{"formula": "Ag4CuIn3", "sg": "P-6m2", "xc": "PET-OMat-S (machine-learned potential)", "shear modulus (Hill average) [GPa]": 10.80, "Young's modulus (Hill average) [GPa]": 30.56, "elastic constant C11 [GPa]": 83.08, "elastic constant C12 [GPa]": 58.06, "elastic constant C13 [GPa]": 39.82, "elastic constant C33 [GPa]": 94.37}
{"formula": "Cs6OTe2", "sg": "P-3m1", "xc": "GGA-PBEsol", "shear modulus (Hill average) [GPa]": 7.56, "Young's modulus (Hill average) [GPa]": 19.31, "elastic constant C11 [GPa]": 28.05, "elastic constant C12 [GPa]": 8.45, "elastic constant C13 [GPa]": 8.48, "elastic constant C33 [GPa]": 22.96}
{"formula": "AgAl4Si", "sg": "I41/amd", "xc": "SevenNet-0 (machine-learned potential)", "shear modulus (Hill average) [GPa]": 7.41, "Young's modulus (Hill average) [GPa]": 21.59, "elastic constant C11 [GPa]": 85.96, "elastic constant C12 [GPa]": 81.79, "elastic constant C13 [GPa]": 78.89, "elastic constant C33 [GPa]": 98.86}
{"formula": "Cd3HgSe2Te2", "sg": "Cmm2", "xc": "PET-OMAD-S (machine-learned potential)", "shear modulus (Hill average) [GPa]": 13.12, "Young's modulus (Hill average) [GPa]": 35.85, "Poisson's ratio (Hill average)": 0.366, "longitudinal speed of sound in a polycrystal [km/s]": 3.138, "transverse speed of sound in a polycrystal [km/s]": 1.441, "elastic Debye temperature [K]": 153.5}
{"formula": "Br2CaCl4CsIn", "sg": "C2", "xc": "GGA-PBEsol", "shear modulus (Hill average) [GPa]": 4.46, "Young's modulus (Hill average) [GPa]": 12.04, "Poisson's ratio (Hill average)": 0.350, "longitudinal speed of sound in a polycrystal [km/s]": 2.524, "transverse speed of sound in a polycrystal [km/s]": 1.212}
{"formula": "CaIr2SiSn", "sg": "I4mm", "xc": "PET-OMAD-S (machine-learned potential)", "shear modulus (Hill average) [GPa]": 59.31, "Young's modulus (Hill average) [GPa]": 151.8, "elastic constant C11 [GPa]": 206.6, "elastic constant C12 [GPa]": 89.18, "elastic constant C13 [GPa]": 78.11, "elastic constant C33 [GPa]": 148.1}
{"formula": "Al3InN6Sc2", "sg": "Pm", "xc": "SevenNet-l3i5 (machine-learned potential)", "shear modulus (Hill average) [GPa]": 102.7, "Young's modulus (Hill average) [GPa]": 263.9, "highest zone-centre vibration of the computed cell [cm⁻¹]": 720.2, "Poisson's ratio (Hill average)": 0.285, "longitudinal speed of sound in a polycrystal [km/s]": 8.268, "transverse speed of sound in a polycrystal [km/s]": 4.533}
{"formula": "In2Al3P2Sb3", "sg": "R3m", "xc": "GGA-PBEsol", "shear modulus (Hill average) [GPa]": 27.73, "Young's modulus (Hill average) [GPa]": 71.56, "elastic constant C11 [GPa]": 96.71, "elastic constant C12 [GPa]": 39.27, "elastic constant C13 [GPa]": 32.31, "elastic constant C33 [GPa]": 110.9}
{"formula": "Mg3ScY2", "sg": "P4/mmm", "xc": "MACE-MPA-0 (machine-learned potential)", "shear modulus (Hill average) [GPa]": 26.83, "Young's modulus (Hill average) [GPa]": 66.72, "elastic constant C11 [GPa]": 60.37, "elastic constant C12 [GPa]": 34.82, "elastic constant C13 [GPa]": 34.78, "elastic constant C33 [GPa]": 60.57}
{"formula": "AsAuCa", "sg": "P63mc", "xc": "GGA-PBEsol", "shear modulus (Hill average) [GPa]": 33.21, "Young's modulus (Hill average) [GPa]": 84.99, "elastic constant C11 [GPa]": 161.0, "elastic constant C12 [GPa]": 87.90, "elastic constant C13 [GPa]": 28.36, "elastic constant C33 [GPa]": 62.72}
{"formula": "GeSi6Sn", "sg": "P-42m", "xc": "PET-OMAD-S (machine-learned potential)", "shear modulus (Hill average) [GPa]": 41.43, "Young's modulus (Hill average) [GPa]": 105.3, "elastic constant C11 [GPa]": 116.0, "elastic constant C12 [GPa]": 58.26, "elastic constant C13 [GPa]": 56.53, "elastic constant C33 [GPa]": 115.9}
{"formula": "alpha-Ga2O3", "sg": "R-3c", "measured": "Ga2O3 (C2/m): shear modulus 79.9 GPa (single crystal, resonant ultrasound spectroscopy); Ga2O3 (R-3c): Young's modulus 283.4 GPa (film, (0001) face, nanoindentation)", "xc": "GGA-PBEsol", "shear modulus (Hill average) [GPa]": 94.91, "Young's modulus (Hill average) [GPa]": 248.8, "elastic constant C11 [GPa]": 383.1, "elastic constant C12 [GPa]": 175.8, "elastic constant C13 [GPa]": 130.2, "elastic constant C33 [GPa]": 341.3}
{"formula": "Cd5STe4", "sg": "I-4m2", "xc": "GGA-PBEsol", "shear modulus (Hill average) [GPa]": 14.48, "Young's modulus (Hill average) [GPa]": 39.19, "elastic constant C11 [GPa]": 69.67, "elastic constant C12 [GPa]": 27.56, "elastic constant C13 [GPa]": 38.69}
{"formula": "AgAlBaMg2", "sg": "I4mm", "xc": "PET-OMat-S (machine-learned potential)", "shear modulus (Hill average) [GPa]": 8.56, "Young's modulus (Hill average) [GPa]": 23.59, "elastic constant C11 [GPa]": 46.88, "elastic constant C12 [GPa]": 23.19, "elastic constant C13 [GPa]": 30.35, "elastic constant C33 [GPa]": 32.60}
{"formula": "PbS4Sn", "sg": "P21/c", "xc": "GGA-PBEsol", "shear modulus (Hill average) [GPa]": 6.65, "Young's modulus (Hill average) [GPa]": 18.92, "highest zone-centre vibration of the computed cell [cm⁻¹]": 469.1, "Poisson's ratio (Hill average)": 0.422, "longitudinal speed of sound in a polycrystal [km/s]": 3.186, "transverse speed of sound in a polycrystal [km/s]": 1.170}
{"formula": "As3CdGeIn2Sb", "sg": "Cm", "xc": "r²SCAN", "shear modulus (Hill average) [GPa]": 27.16, "Young's modulus (Hill average) [GPa]": 69.88, "highest zone-centre vibration of the computed cell [cm⁻¹]": 249.3, "energy of mixing from CdIn2GeAs4 and CdIn2GeSb4 in the I-42m structure [meV/atom]": 13.52, "Poisson's ratio (Hill average)": 0.286, "longitudinal speed of sound in a polycrystal [km/s]": 4.040}
{"formula": "Cr3HfMoZr", "sg": "R3m", "xc": "PET-OMat-S (machine-learned potential)", "shear modulus (Hill average) [GPa]": 62.35, "Young's modulus (Hill average) [GPa]": 167.2, "highest zone-centre vibration of the computed cell [cm⁻¹]": 344.1, "energy of mixing from HfZrCr4 and HfZrMo4 in the F-43m structure [meV/atom]": 13.88, "Poisson's ratio (Hill average)": 0.341, "longitudinal speed of sound in a polycrystal [km/s]": 5.313}
{"formula": "CdCl6SbTl", "sg": "P312", "xc": "MACE-MPA-0 (machine-learned potential)", "shear modulus (Hill average) [GPa]": 5.29, "Young's modulus (Hill average) [GPa]": 14.15, "elastic constant C11 [GPa]": 27.80, "elastic constant C12 [GPa]": 15.28, "elastic constant C13 [GPa]": 10.03, "elastic constant C33 [GPa]": 15.02}
{"formula": "GaMgZr2", "sg": "P4/mmm", "xc": "PET-MAD-S 1.6 (machine-learned potential)", "shear modulus (Hill average) [GPa]": 44.08, "Young's modulus (Hill average) [GPa]": 112.2, "elastic constant C11 [GPa]": 121.0, "elastic constant C12 [GPa]": 62.57, "elastic constant C13 [GPa]": 60.41, "elastic constant C33 [GPa]": 130.4}
{"formula": "CHf2NTa2", "sg": "Cmmm", "xc": "PET-OMAD-S (machine-learned potential)", "shear modulus (Hill average) [GPa]": 130.4, "Young's modulus (Hill average) [GPa]": 326.8, "Poisson's ratio (Hill average)": 0.253, "longitudinal speed of sound in a polycrystal [km/s]": 5.267, "transverse speed of sound in a polycrystal [km/s]": 3.030, "elastic Debye temperature [K]": 410.7}
{"formula": "CoCuSnTi", "sg": "F-43m", "xc": "GGA-PBEsol", "shear modulus (Hill average) [GPa]": 35.86, "Young's modulus (Hill average) [GPa]": 100.4, "elastic constant C11 [GPa]": 185.2, "elastic constant C12 [GPa]": 157.8, "elastic constant C44 [GPa]": 66.68, "Poisson's ratio (Hill average)": 0.400}
{"formula": "Mo2Ta5", "sg": "I4/mmm", "xc": "PET-OMAD-S (machine-learned potential)", "shear modulus (Hill average) [GPa]": 44.52, "Young's modulus (Hill average) [GPa]": 124.2, "elastic constant C11 [GPa]": 273.5, "elastic constant C12 [GPa]": 164.0, "elastic constant C13 [GPa]": 154.0, "elastic constant C33 [GPa]": 271.6}
{"formula": "Bi2LaLi2Na", "sg": "P-3m1", "xc": "GGA-PBEsol", "shear modulus (Hill average) [GPa]": 29.64, "Young's modulus (Hill average) [GPa]": 70.34, "elastic constant C11 [GPa]": 82.68, "elastic constant C12 [GPa]": 15.51, "elastic constant C13 [GPa]": 19.67}
{"formula": "H8HfZr3", "sg": "I4/mmm", "xc": "PET-OMAD-S (machine-learned potential)", "shear modulus (Hill average) [GPa]": 24.44, "Young's modulus (Hill average) [GPa]": 69.21, "elastic constant C11 [GPa]": 169.8, "elastic constant C12 [GPa]": 133.6, "elastic constant C13 [GPa]": 122.4, "elastic constant C33 [GPa]": 147.3}